First-principles data

Crystal  Symmetry  System  experiment  Functional  Remark  Result
MgSnO₃  P4/mbm  -  -  r2SCAN meta-GGA  -  median energy of the optical transitions 9.569 eV
BaMgBiF  P4/nmm  -  band gap 0.9 eV (LaOAgS-type (1111) tetragonal, powder, diffuse reflectance)  PBE0  -  theoretical band gap 2.23 eV
In₄GaAs₃Sb₂  Imm2  -  -  r2SCAN meta-GGA  -  density of states within about 0.2 eV of the Fermi level 0.516 states/eV per atom
Ta4AlGe  I422  -  -  r2SCAN meta-GGA  -  lattice constant a 6.283 Å; lattice constant c 5.120 Å; density 13.53 g/cm³; mean distance to the nearest neighbour 2.646 Å
ZrCo₃  Pm-3m  on the lattice of ZrIr3  -  SevenNet-l3i5 (machine-learned potential)  -  bulk modulus 65 GPa
V₄Mo₃Ru  P4/mmm  -  -  r2SCAN meta-GGA  -  volume 14.1 Å³/atom
litharge (PbO)  -  +6.75% shear strain between [100] and [001]  -  HSE06 hybrid DFT  doubtful  hole mass (harmonic mean over directions) 2.295 m_e
AgAuAl  Amm2  -  -  DFT (PBEsol)  -  theoretical band gap 0.00 eV
β-KrF₂  -  at 4 GPa  -  HSE06+D3  -  lowest optical phonon at the zone centre (negative if imaginary) 45.83 cm⁻¹
Sc2BiSb  P3m1  P3m1 order with 25% unlike pairs  -  r2SCAN meta-GGA  -  theoretical band gap 0.00 eV
Sb₈S₉  R-3m  -0.8% uniaxial strain along [1-100]  -  rev-vdW-DF2  -  energy relative to the unstrained cell 0.340 meV/atom; uniaxial stress, positive in tension -0.529 GPa
Pd3Pt2Ni3  R3m  at 12 GPa  -  r2SCAN meta-GGA  -  volume 13.0 Å³/atom
Ge5SnS5Se  P3m1  -  -  DFT (PBEsol)  -  energy of formation -0.29 eV/atom
Cu2SiSe3  Cc  -1.6% biaxial strain in the (010) plane  -  r2SCAN meta-GGA  -  mean electron mass 0.13 m_e
hexagonal WC  P-6m2  +1.5% uniaxial strain along [11-20]  unstrained WC (P-6m2): density 15630 kg/m³ (298 K); unstrained WC (α, hexagonal, P-6m2): a = 2.906, c = 2.839 Å  r2SCAN meta-GGA  -  lattice constant a 2.912 Å; lattice constant c 2.832 Å; density 15.49 g/cm³; mean distance to the nearest neighbour 2.196 Å; shortest distance from C to its first shell of neighbours 2.196 Å; longest distance from C to its first shell of neighbours 2.209 Å
Mg₂SeS  P-4m2  -  -  r2SCAN meta-GGA  -  mean electron mass 0.27 m_e